PBE predicts that Mo (P63/mmc) has a D(E) averaged from about 0.2 eV below to about 0.2 eV above EF of 1.280 states/eV per atom. AM05 predicts that Cu₃LiSi₂ (P3̄m1) has a D(E) averaged from about 0.4 eV below to about 0.4 eV above EF of 0.342 states/eV per atom. SCAN predicts that NbW2CN2 (P3m1) (at 2 GPa) has a D(E) averaged from about 0.4 eV below to about 0.4 eV above EF of 0.490 states/eV per atom. MACE-MPA-0 (machine-learned potential) gives Ti₄NbZr₃Si₈ (Pmm2) a mean atomic volume of 16.1 Å3/atom. In the lab, NiFe (P4/mmm) shows a volume of 11.49 Å³/atom (diffraction). LDA predicts that L10 NiFe (P4/mmm) has a mean atomic volume of 10.4 Å3/atom. PBEsol gives D022-Ga₃Ti (+1.6% (100) biaxial strain) (remark: doubtful) a mean in-plane normal stress in the tension-positive convention of 3.030 GPa. PBEsol gives Co4SiGe3 (R3) (remark: without LO-TO splitting) a top zone-centre optical mode of 394 cm⁻¹. Experimentally, unstrained AlAs (F-43m) has an electronic permittivity of 8.5. Experimentally, unstrained AlAs (sphalerite, F-43m) has a refractive index of 3.2 (at 540 nm). PBE gives AlAs (aluminum arsenide) (with the lattice vectors of AlP) a ⟨ε∞⟩ of 9.014, a polarization-averaged long-wavelength refractive index of 3.002 and an optical birefringence (extraordinary minus ordinary) of 0.000. MS2 predicts that KGeI₃ (potassium germanium iodide) (R3m) has a calculated Eg (direct) of 1.040 eV. AM05 gives Al₂GaB₃N₆ (P3m1) a direction-averaged hole mass mh (harmonic mean) of 0.714 m0. In the lab, Na2CdSn (P63/mmc) shows a volume of 27.25 Å³/atom (diffraction). r2SCAN predicts that Na2CdSn (P63/mmc) has a mean atomic volume of 27.1 Å3/atom. HSE06 predicts that BaPbPBr (Pmm2) (on the lattice of BaPbPI) has a calculated Eg (direct) of 1.663 eV. PBE+U gives RhNiSr₃O₆ (R3̄c) a formation energy from the elements of -2.32 eV atom⁻¹. HSE06 predicts that SnPbTe₂ (R3̄m) has a calculated Eg (direct) of 0.765 eV. r2SCAN gives VIn₂CS (P6̄m2) a D(E) averaged from about 0.2 eV below to about 0.2 eV above EF of 0.448 states/eV per atom, a spin polarisation near the Fermi level of 53.20 % and a maximum atom-resolved spin moment of 0.891 Bohr magnetons. r2SCAN predicts that SnGa₄SiO₁₀ (Amm2) has an electron effective mass of 0.32 m0. PBEsol predicts that ZnMnTe₂ (R3m) (with the lattice vectors of CoZnTe₂) has a mean nearest-neighbour (NN) spacing of 2.531 angstrom and an average distance from the Mn site to its 4 nearest neighbors of 2.540 angstrom. PBEsol gives Si₂CGe (I4̄2d) (-0.75% (100) biaxial strain) (remark: without LO-TO splitting) a top zone-centre optical mode of 714 cm⁻¹. MACE-MPA-0 (machine-learned potential) gives Al₂GaSb₃ (Cm) (Imm2 atomic arrangement) a mean atomic volume of 29.9 Å3/atom. PBE+D4 gives KLi2F3 (Immm) (at 4.5 GPa) (remark: doubtful) a direction-averaged hole mass mh (harmonic mean) of 3.069 m0. PBEsol predicts that Bi₃Sb₅ (R3m) (under biaxial strain of +1.5% in the (0001) plane, other dimensions fixed) has a mean nearest-neighbour (NN) spacing of 2.979 angstrom, a smallest first-neighbour distance of antimony of 2.942 angstrom and a longest Sb bond length in the first coordination shell of 3.484 angstrom. SCAN predicts that Ba₄P₂FCl (C2/m) (+1% (010) biaxial strain) has a calculated Eg (direct) of 1.275 eV. LAK predicts that WTaN₂ (P6̄) has a D(E) averaged from about 0.4 eV below to about 0.4 eV above EF of 0.445 states/eV per atom. Measurements on unstrained SiO2 (P3221) find a volume of 12.54 Å³/atom (diffraction). PET-MAD-S 1.6 (machine-learned potential) gives α-quartz silica (-1.2% (101̄0) biaxial strain) a mean atomic volume of 12.4 Å3/atom.